Task: estimate the LDA result for a 2D slab of C3 Ga1 Ge3 In2 V3 (remark: doubtful).
Answer: electron work function 4.29 eV

Task: estimate the mBJ result for Sn2PbGe2STe4 (space group P1) (remark: doubtful).
Answer: hole effective mass (harmonic mean over directions) 0.192 mₑ

Q: What does LDA give for CsMnCl3 (space group R3m)?
A: The maximum local spin moment is 4.299 Bohr magnetons.

Task: estimate the rVV10 result for Cd1 Se24 Ta11 (space group P31m).
Answer: near-Fermi-level density of states (DOS, window half-width ≈ 0.4 eV) 0.632 states/eV per atom

Task: estimate the r2SCAN result for cesium lead iodide (space group Cmcm).
Answer: atomic volume 47.0 Å³/atom
Measurements on CsPbI3 (Pnma) find a volume of 44.39 Å³/atom (293 K, diffraction).

Q: What does r2SCAN give for the (010) surface of F4 Li1 V1 (space group Cmmm) (film thickness 10.0 Å)?
A: The ionisation energy is 5.95 eV.

Task: estimate the rVV10+U result for a N_O center in hexalithium uranate (space group R-3m) (1-in-24 replacement).
Answer: cell spin magnetic moment 1 Bohr magnetons and maximum local spin moment 0.342 Bohr magnetons

Task: estimate the r2SCAN+SOC result for the (101) surface of Ag1 Pt4 Zn5 (space group P4/mmm) (film thickness 8.4 Å).
Answer: electron work function 4.46 eV

Q: What does LDA (VWN) give for Fe4 Mn1 (space group R-3m)?
A: The net spin moment is 1.80 μB per atom.

Task: estimate the r2SCAN result for the (001) surface of Ge2 Mo1 O6 (space group C2/c) (film thickness 10.6 Å).
Answer: maximum local spin moment 0.519 Bohr magnetons

Task: estimate the CAM-B3LYP result for a Nb_Ge center in Ga2 Ge1 O5 (space group Pnnm) (1-in-4 replacement).
Answer: theoretical E_gap (HOMO-LUMO) 3.836 eV and cell spin magnetic moment 1 Bohr magnetons

Q: What does sX-LDA give for Al2 Mg1 Te4 (space group Ama2)?
A: The theoretical VBM–CBM gap is 1.29 eV.

Task: estimate the PBEsol result for a V_Se⁰ center (next to 3 Bi) in a sheet of As1 Bi1 Se3 (cell size N_atoms = 45) (remark: doubtful).
Answer: ionisation energy 5.35 eV

Task: estimate the LDA result for a V_Rh⁰ center in a sheet of Br1 Po1 Rh1 (cell size N_atoms = 36).
Answer: conduction band minimum below the vacuum level 4.90 eV

Q: What does PBEsol give for the (100) surface of Cu2 Mn1 Rh5 (space group I4/mmm) (film thickness 3.8 Å)?
A: The net spin moment is 0.21 μB per atom.

Q: What does LDA give for the (0001) surface of TiZn3 (space group P63/mmc) (6.4 Å film)?
A: The theoretical VBM–CBM gap is 0.00 eV.

Q: What does PBEsol give for a (101) slab of Cr1 W2 (thickness ≈ 12 Å, indexed as {310} in the underlying cubic cell, Mo substituted for the outermost W)?
A: The electron work function is 3.67 eV.

Q: What does SevenNet-l3i5 (machine-learned potential) give for Fe5 Ni1 Pd1 Pt3 (space group P4mm)?
A: The elastic stiffness coefficient c44 is 40.33 GPa, the ν_VRH is 0.399, the longitudinal sound velocity vl (polycrystalline) is 4.320 km s⁻¹, the shear sound speed (polycrystalline) is 1.769 km s⁻¹ and the elastic Debye temperature θD is 248.8 K.

Q: What does GW (G₀W₀@r2SCAN) give for Na substituting for K in rock-salt KBr (space group Fm-3m) (1 in 16)?
A: The theoretical largest energy gap near the Fermi level is 6.906 eV and the theoretical E_gap (HOMO-LUMO) is 6.906 eV.
In the lab, undoped KBr (Fm-3m) shows a band gap of 7.4 eV.

Task: estimate the r2SCAN result for the (11-20) surface of Cs1 P2 Rb1 Zn2 (space group P-3m1) (film thickness 6.1 Å).
Answer: conduction band minimum below the vacuum level 2.15 eV

Task: estimate the PBEsol result for As3 Ge1 Hg2 P1 Sn1 (space group P1).
Answer: formation energy referenced to the I-4 phases of Hg2SnGeAs4 and Hg2SnGeP4 1.777 meV/atom

Task: estimate the r2SCAN result for In1 La1 Ni2 (space group P63/mmc).
Answer: near-Fermi-level density of states (DOS, window half-width ≈ 0.4 eV) 0.690 states/eV per atom

Task: estimate the vdW-DF2 result for MnCo8 (space group I4/mmm).
Answer: near-Fermi-level density of states (DOS, window half-width ≈ 0.2 eV) 1.270 states/eV per atom, electron spin polarization in an energy window around EF -43.84 % and maximum local spin moment 2.868 Bohr magnetons

Task: estimate the PBEsol result for Y2Ni2O5 (space group P42/m).
Answer: modulus of rigidity (Hill average) 70.95 GPa, isotropic Young's modulus in the Voigt–Reuss–Hill (VRH) scheme 187.2 GPa, elastic stiffness coefficient c11 271.0 GPa, elastic stiffness coefficient c12 121.8 GPa, elastic stiffness coefficient c13 98.96 GPa and elastic stiffness coefficient c33 382.9 GPa

Task: estimate the HSE06 result for an As_Se center in Li1 Rb1 Se2 Zn1 (space group I-4m2) (1-in-18 replacement).
Answer: unit-cell edge length a 4.163 Å, c-axis length 14.34 Å, doped-site bond distance d_avg, averaged over the 4 nearest neighbours 2.601 Å and change in cell volume per atom 0.340 %

Q: What does HSE06 give for the (010) surface of Cu3 O4 Ti1 (space group Cm) (film thickness 7.3 Å)?
A: The theoretical VBM–CBM gap is 0.00 eV.
When bulk Cu3 O4 Ti1 (phase not stated) is measured, the optical gap is 2.15 eV ((Ahν)^1/2 plot, UV-Vis DRS Tauc plot).

Task: estimate the HSE06 result for a Sr_Ba center in Ba1 Se3 Ta1 (space group P63/mmc) (1-in-6 replacement).
Answer: near-Fermi-level density of states (DOS, window half-width ≈ 0.4 eV) 0.227 states/eV per atom

Task: estimate the HSE06 result for Ra1 S3 Sr2 (space group P-3m1).
Answer: ΔHf -2.24 eV/atom

Task: estimate the r2SCAN result for Bi substituting for Sn in a sheet of Sn2GeS2Se4 (7.14% Bi).
Answer: ionisation energy 6.23 eV

Task: estimate the N12 result for a V_Y⁰ center in Th2Zn17-type Y2Fe17 (cell size N_atoms = 38).
Answer: near-Fermi-level density of states (DOS, window half-width ≈ 0.4 eV) 1.182 states/eV per atom, electron spin polarization in an energy window around EF -27.45 %, cell spin magnetic moment 79.79 Bohr magnetons and maximum local spin moment 2.675 Bohr magnetons

Q: What does r2SCAN+D3(BJ) give for Br1 I5 Ti2 (space group Amm2)?
A: The ρ_calc is 4.854 g cm⁻³, the mean NN distance is 2.699 Å, the unit-cell edge length a is 6.341 Å, the unit cell dimension b is 12.44 Å, the c-axis length is 7.028 Å and the average distance from Ti to its 8 nearest neighbors is 2.857 Å.

Task: estimate the BEEF-vdW result for the (101) surface of Mg4 Sr5 Zn1 (space group P4/mmm) (film thickness 4.0 Å).
Answer: electron work function 2.98 eV